Simulation summary

According to LDA, a neutral N-site vacancy (V$_\text{N}$) (site 3 of 6) in ordered In$_{0.5}$Ga$_{0.5}$N [#156] (36 atoms per supercell) has a calculated maximum bandgap in the neighbourhood of the Fermi energy of 0.420 eV and a calculated HOMO-LUMO gap of 0.000 eV. Measurements on In0.5Ga0.5N (alloy, wurtzite, P63mc) find a band gap of 1.75 eV (film, 295 K, optical absorption).
According to HSE06@PBE, a Cd$_2$PI(11$\bar{2}$0) slab [#160] (6.5 Å thin film) has a calculated band gap of 2.4 eV.
According to PBE+D3(BJ), Zn substituting for Al (site 1 of 3) in Ga2Al3As4Sb [R3m] (1 in 12) (remark: doubtful: it includes the strain energy of another functional's geometry) has a ΔE$_{sub}$ of 0.7 eV.
According to PBE+D3(BJ), ordered SnS$_{1.5}$Se$_{0.5}$ [#26] has a mean atomic volume of 23 Å3/atom.
At the PBEsol level, VCoSi [Pnma] shows a formation energy of -0.7 eV/atom.
According to HSE06, O substituting for F in Li3FeF6 [P-31m] (5.56% O) has a calculated HOMO-LUMO gap of 3.482 eV, a net spin magnetisation per cell of 14 μB and a maximum site-projected spin moment of 4.343 μB.
At the r2SCAN level, a KSrCO$_3$F(11$\bar{2}$0) slab [#187] (10.5 Å thin film) shows an electron affinity (EA) of 1.4 eV.
According to HSE06@PBE, ordered Hf$_{0.5}$Zr$_{0.5}$SiO$_4$ [#119] has a calculated maximum bandgap in the neighbourhood of the Fermi energy of 6.951 eV and a calculated HOMO-LUMO gap of 6.951 eV.
At the PBEsol level, an ordered Ga$_{0.2}$Al$_{0.8}$As(100) slab [#82] (13.5 Å thin film) shows an IP of 5.0 eV.
At the HSE06@PBE level, the (10-11) surface of alpha-Al2O3 [R-3c] (9.9 Å film) shows an electron affinity (EA) of 3.1 eV. As measured, Al2O3 (phase not stated) has an electron affinity of 1.92 eV.
According to PBE+D3(BJ), Bi incorporated on the Hf sublattice (Bi$_\text{Hf}$) in HfZr$_2$Se$_6$ [#2] (1/4 substitution) (remark: doubtful) has a ΔE$_{sub}$ of 3.6 eV.
According to revPBE, In substituting for Si (next to 3 C) in CSi3 [R3m] (1 in 21) has a mean density of states in a window of roughly ±0.4 eV centred on E$_F$ of 0.136 states/eV per atom.
At the r2SCAN level, a perovskite calcium manganate(100) slab [#62] (5.4 Å thin film) (remark: not the ground state) shows a total magnetic moment per atom of 0.6 Bohr magnetons per atom.
At the PBE level, a ScAlAs$_2$(11$\bar{2}$0) slab [#166] (3.8 Å thin film) shows a specific surface energy of 0.6 J/m^2.
According to PBEsol, a CoNiSi$_2$(001) slab [#4] (13.3 Å thin film) has a specific surface energy of 1.5 J/m^2.
According to r2SCAN+rVV10, a 2D form of 3R-molybdenum(IV) sulfide [#160] (thickness of 2 layers) (remark: doubtful) has an electron affinity (EA) of 4.3 eV. Measurements on MoS2 (P63/mmc) find an electron affinity of 4 eV.
At the PBE level, a Hf$_2$Mo$_2$CN(100) slab [#65] (3.5 Å thin film) shows a mean density of states in a window of roughly ±0.2 eV centred on E$_F$ of 0.836 states/eV per atom.
According to PBEsol, Cl incorporated on the Te sublattice (Cl$_\text{Te}$) (next to 1 Cd and 3 Mg) in ordered Mg$_{0.2}$Cd$_{0.6}$Zn$_{0.2}$Te [#8] (1/15 substitution) has a ΔE$_{sub}$ of 0.1 eV.
According to PBE0@PBE, a sheet of GaBi2SbTe6 has a calculated band gap of 1.2 eV.
According to HSE06@PBE, a sheet of In2SeS [P63mc] (1 layer) (remark: doubtful) has an electron affinity (EA) of 4.1 eV.
According to PBE, C incorporated on the N sublattice (C$_\text{N}$) (site 2 of 3) in ordered Hf$_{0.6}$Ti$_{0.4}$N [#166] (20% C substitution) has a lattice parameter a of 3.165 Å, a c-axis lattice parameter of 38.27 Å, an average distance from the impurity site to the 6 nearest atoms of 2.264 Å and a per-atom volume change ΔV/V$_0$ of 1.550 %.
According to r2SCAN+D3(BJ), a 2D form of SnPtS$_2$Se$_2$ [#10] (1L nanosheet) has a cleavage energy E$_{cl}$ of 0.3 J/m^2.
At the LDA level, KPb$_2$ [#227] shows a formation energy of -0.2 eV/atom.
At the r2SCAN+D3(BJ) level, a neutral Mo-site vacancy (V$_\text{Mo}$) (site 2 of 2) in ordered W$_{0.5}$Mo$_{0.5}$SSe [#6] (24 atoms per supercell) shows an average nearest-neighbor outward relaxation at the defect site of 0.013 Å and a greatest distance moved by any host atom of 0.471 Å.
According to rev-vdW-DF2, a sheet of BAs [P63/mmc] (3 layers) (remark: doubtful: differences from other cells or methods may come from unequal k-meshes, smearings or other settings) has a cleavage energy E$_{cl}$ of 0.3 J/m^2.
According to PBE, a beta-elemental tin(100) slab [#141] (11.9 Å thin film) has a workfunction of 4.0 eV. Experimentally, the (100) surface of Sn (I41/amd) has a work function of 4.4 eV ((100) face).
According to PBEsol, a (001) film of PbF2 (about 8 Å thick, with Sr for the outermost Pb) (remark: doubtful) has an avg. NN distance r$_{NN}$ of 2.399 Å and a first-neighbor distance from a substitutional site to the film's host atoms of 2.351 Å.
According to MACE-MPA-0 (machine-learned potential), the (110) surface of HfZrO4 [I41/a] (7.1 Å film) has a specific surface energy of 0.9 J/m^2.
At the vdW-DF-cx level, an ordered Hf$_{0.5}$Ti$_{0.5}$O$_2$(100) slab [#31] (7.8 Å thin film) (remark: doubtful: it includes the strain energy of another functional's geometry) shows a specific surface energy of 0.6 J/m^2.
At the LDA level, a 2D form of ordered GaTe$_{0.25}$Se$_{0.25}$S$_{0.5}$ [#8] (1L nanosheet) (remark: doubtful) shows an IP of 5.8 eV.
According to r2SCAN+rVV10, F substituting for S in 2H-WS2 [P63/mmc] (under +2.4% of biaxial strain in the (0001) plane, 1 in 16) (remark: doubtful: it includes the strain energy of another functional's geometry) has a ΔE$_{sub}$ of 0.3 eV.
At the r2SCAN level, Co6Ni2Si3Ge [Pm] shows a total magnetic moment per atom of 0.4 Bohr magnetons per atom.